Formula & Space group & System & lab value & Method & Remark & Result \\
\hline
ScIr2Ga & Fm-3m & - & - & r2SCAN meta-GGA & - & isotropic Poisson ratio (VRH) 0.290; speed of sound (longitudinal, polycrystalline) 5.055 km s⁻¹; transverse acoustic velocity vT in polycrystalline form 2.749 km s⁻¹; θD from the mean sound velocity 369.7 K \\
NaCl-type lanthanum monosulfide & - & - & Debye temperature 276 K (calorimetric, low-temperature specific heat) & r2SCAN meta-GGA & - & isotropic Poisson ratio (VRH) 0.285; speed of sound (longitudinal, polycrystalline) 5.036 km s⁻¹; transverse acoustic velocity vT in polycrystalline form 2.761 km s⁻¹; θD from the mean sound velocity 311.3 K \\
WMnFeAl & F-43m & - & - & r2SCAN meta-GGA & - & isotropic Poisson ratio (VRH) 0.243; speed of sound (longitudinal, polycrystalline) 6.694 km s⁻¹; transverse acoustic velocity vT in polycrystalline form 3.898 km s⁻¹; θD from the mean sound velocity 557.4 K \\
Cs2ScRuO6 & Fm-3m & - & - & DFT (PBEsol) & - & isotropic Poisson ratio (VRH) 0.292; speed of sound (longitudinal, polycrystalline) 5.948 km s⁻¹; transverse acoustic velocity vT in polycrystalline form 3.226 km s⁻¹; θD from the mean sound velocity 449.0 K \\
Li9NTe3 & Pm-3m & - & - & WC & - & isotropic Poisson ratio (VRH) 0.197; speed of sound (longitudinal, polycrystalline) 4.484 km s⁻¹; transverse acoustic velocity vT in polycrystalline form 2.753 km s⁻¹; θD from the mean sound velocity 349.0 K \\
CaLu2O4 & Fd-3m & - & - & r2SCAN meta-GGA & - & isotropic Poisson ratio (VRH) 0.324; speed of sound (longitudinal, polycrystalline) 5.226 km s⁻¹; transverse acoustic velocity vT in polycrystalline form 2.668 km s⁻¹; θD from the mean sound velocity 360.1 K \\
Zr7AlN2 & Fm-3m & - & - & DFT (PBEsol) & - & isotropic Poisson ratio (VRH) 0.307; speed of sound (longitudinal, polycrystalline) 6.066 km s⁻¹; transverse acoustic velocity vT in polycrystalline form 3.202 km s⁻¹; θD from the mean sound velocity 407.1 K \\
TiRhCoCd & F-43m & - & - & HSE06 hybrid DFT & - & isotropic Poisson ratio (VRH) 0.308; speed of sound (longitudinal, polycrystalline) 5.614 km s⁻¹; transverse acoustic velocity vT in polycrystalline form 2.954 km s⁻¹; θD from the mean sound velocity 405.0 K \\
Cs2LiBiCl6 & Fm-3m & using the Cs2LiInCl6 cell parameters & - & r2SCAN meta-GGA & - & isotropic Poisson ratio (VRH) 0.290; speed of sound (longitudinal, polycrystalline) 3.732 km s⁻¹; transverse acoustic velocity vT in polycrystalline form 2.030 km s⁻¹; θD from the mean sound velocity 223.2 K \\
AgCdF3 & Pm-3m & - & - & DFT (PBEsol) & - & isotropic Poisson ratio (VRH) 0.418 \\
Mg6GeO8 & Fm-3m & - & - & DFT (PBEsol) & - & isotropic Poisson ratio (VRH) 0.205; speed of sound (longitudinal, polycrystalline) 8.597 km s⁻¹; transverse acoustic velocity vT in polycrystalline form 5.234 km s⁻¹; θD from the mean sound velocity 802.3 K \\
double perovskite Ba2ZnMoO6 & - & - & - & DFT (PBEsol) & - & isotropic Poisson ratio (VRH) 0.306; speed of sound (longitudinal, polycrystalline) 5.795 km s⁻¹; transverse acoustic velocity vT in polycrystalline form 3.064 km s⁻¹; θD from the mean sound velocity 432.4 K \\
rock-salt lithium hydride & - & - & Poisson's ratio 0.106 (isotropic average of measured elastic constants), longitudinal speed of sound 10.15 km/s (polycrystal, 298 K, 7Li isotope, Voigt average of single-crystal constants, ultrasound), transverse speed of sound 6.83 km/s (polycrystal, 298 K, 7Li isotope, Voigt average of single-crystal constants, ultrasound), Debye temperature 936 K (0 to 298 K, calorimetric, average over temperature range) & DFT (PBEsol) & - & isotropic Poisson ratio (VRH) 0.068; speed of sound (longitudinal, polycrystalline) 10.82 km s⁻¹; transverse acoustic velocity vT in polycrystalline form 7.365 km s⁻¹; θD from the mean sound velocity 1203 K \\
MoCr4In & F-43m & using the MoCr4Al cell parameters & - & HSE06 hybrid DFT & - & isotropic Poisson ratio (VRH) 0.324; speed of sound (longitudinal, polycrystalline) 7.121 km s⁻¹; transverse acoustic velocity vT in polycrystalline form 3.631 km s⁻¹; θD from the mean sound velocity 523.0 K \\
NbMnAs & P-62m & - & - & DFT (PBEsol) & not the ground state & isotropic Poisson ratio (VRH) 0.310; speed of sound (longitudinal, polycrystalline) 6.154 km s⁻¹; transverse acoustic velocity vT in polycrystalline form 3.230 km s⁻¹; θD from the mean sound velocity 445.7 K \\
TaW2 & Fd-3m & - & - & r2SCAN meta-GGA & - & isotropic Poisson ratio (VRH) 0.343; speed of sound (longitudinal, polycrystalline) 4.770 km s⁻¹; transverse acoustic velocity vT in polycrystalline form 2.330 km s⁻¹; θD from the mean sound velocity 301.1 K \\
LuNi6Se8 & Fm-3m & - & - & r2SCAN meta-GGA & - & isotropic Poisson ratio (VRH) 0.451; speed of sound (longitudinal, polycrystalline) 3.918 km s⁻¹; transverse acoustic velocity vT in polycrystalline form 1.167 km s⁻¹; θD from the mean sound velocity 137.6 K \\
Sc4CoCu3 & P4/mmm & - & - & DFT (PBEsol) & - & isotropic Poisson ratio (VRH) 0.312; speed of sound (longitudinal, polycrystalline) 5.421 km s⁻¹; transverse acoustic velocity vT in polycrystalline form 2.836 km s⁻¹; θD from the mean sound velocity 374.4 K \\
MgMo5Te8 & F-43m & - & - & r2SCAN meta-GGA & - & isotropic Poisson ratio (VRH) 0.369; speed of sound (longitudinal, polycrystalline) 4.143 km s⁻¹; transverse acoustic velocity vT in polycrystalline form 1.887 km s⁻¹; θD from the mean sound velocity 211.6 K \\
HfBi & P213 & - & - & HSE06 hybrid DFT & - & isotropic Poisson ratio (VRH) 0.285; speed of sound (longitudinal, polycrystalline) 3.591 km s⁻¹; transverse acoustic velocity vT in polycrystalline form 1.970 km s⁻¹; θD from the mean sound velocity 227.6 K \\
SrGeCl6 & Fm-3m & - & - & HSE06 hybrid DFT & - & isotropic Poisson ratio (VRH) 0.343 \\
BaSnO3 & Pm-3m & at 12 GPa & BaSnO3 (Pm-3m) at ambient pressure: longitudinal speed of sound 6.373 km/s (polycrystal, 95% dense, ultrasonic pulse-echo), Debye temperature 522 K (polycrystal, 95% dense, from elastic constants, ultrasonic pulse-echo sound speeds); BaSnO3 (cubic, Pm-3m) at ambient pressure: Poisson's ratio 0.22 (ceramic, 298 K, about 95% dense, derived from measured E and G), transverse speed of sound 3814 m/s (ceramic, ultrasonic pulse-echo) & DFT (PBEsol) & - & isotropic Poisson ratio (VRH) 0.264; speed of sound (longitudinal, polycrystalline) 6.854 km s⁻¹; transverse acoustic velocity vT in polycrystalline form 3.880 km s⁻¹; θD from the mean sound velocity 544.7 K \\
Kr (krypton) & Fm-3m & - & - & rVV10 & - & isotropic Poisson ratio (VRH) 0.285 \\
ZnCd3Te4 & Pm-3m & - & - & DFT (PBEsol) & - & isotropic Poisson ratio (VRH) 0.328; speed of sound (longitudinal, polycrystalline) 3.477 km s⁻¹; transverse acoustic velocity vT in polycrystalline form 1.760 km s⁻¹; θD from the mean sound velocity 198.3 K \\